DFT results

Calculations on CuInSn2P4 in I-4 (-1.2% uniaxial strain along [001]) with PBE yield a mean atomic volume of 24.3 Å3/atom. With MACE-MPA-0 (machine-learned potential), we obtain for lonsdaleite (C) in P63/mmc (+1% biaxial strain in the (0001) plane) a mean atomic volume of 5.9 Å3/atom. Experiment gives unstrained C (P63/mmc) a volume of 5.66 Å³/atom (diffraction). Calculations on Hg2STe in P3m1, No. 156 (+0.5% biaxial strain parallel to (0001)) with PBEsol yield a mean atomic volume of 30.1 Å3/atom. With PBEsol, we obtain for WMoO6 in P21, No. 4 (remark: doubtful: this method may have relaxed the cell to another structure than the given one) a mean atomic volume of 13.9 Å3/atom.